Calculated properties

With SevenNet-l3i5 (machine-learned potential), we obtain for Ta4Cr3 (#191) (remark: without LO-TO splitting) a highest phonon wavenumber at q = 0 (without LO–TO splitting) of 314 cm-1.
Experiment gives AlN (F-43m) a smallest direct gap of 5.93 eV (film, spectroscopic ellipsometry). With DD-RSH-CAM, we obtain for AlN (#136) (uniaxially strained by -3% along [110]) a calculated minimum vertical band gap of 6.126 eV.
With HSE06, we obtain for GaAl4AsSb4 (R3m) (-3% biaxial strain in the (0001) plane) a calculated bandgap of 0.59 eV.
Calculations on CrGa (#63) with PET-OMat-S (machine-learned potential) (remark: doubtful: it relaxed to a cell whose proportions differ from the given one's by over 8%) yield a formation enthalpy of 0.16 eV/atom.
With r2SCAN, we obtain for ordered Mg0.25Cd0.25Zn0.5Te (#156) a hole effective mass mh* harmonically averaged over directions of 0.334 m_0.
Calculations on YCuTeS (Cm) with WC (remark: doubtful: it includes the strain energy of another functional's geometry) yield a formation enthalpy of -1.14 eV/atom.
Calculations on Hf2C (#164) (at the lattice parameters of Ta2C) with r2SCAN yield a lowest q = 0 optical phonon frequency ν_opt (minus sign if imaginary) of 158.9 cm-1.
Calculations on KLi2AsS4 (#121) with PBEsol (remark: doubtful: two programs disagree under PBEsol) yield a hole effective mass mh* harmonically averaged over directions of 2.242 m_0.
With r2SCAN, we obtain for La2YLuO6 (#187) a mean atomic volume of 20.3 Å^3/atom.
Calculations on CdSbBr (#11) with SCAN0 yield a calculated bandgap of 2.05 eV.
With r2SCAN, we obtain for Hf2Ti3Ir (#166) a lowest q = 0 optical phonon frequency ν_opt (minus sign if imaginary) of 92.45 cm-1.
With MS1, we obtain for ordered Sc0.25In0.25Al0.5N (#82) a mean atomic volume of 12.6 Å^3/atom.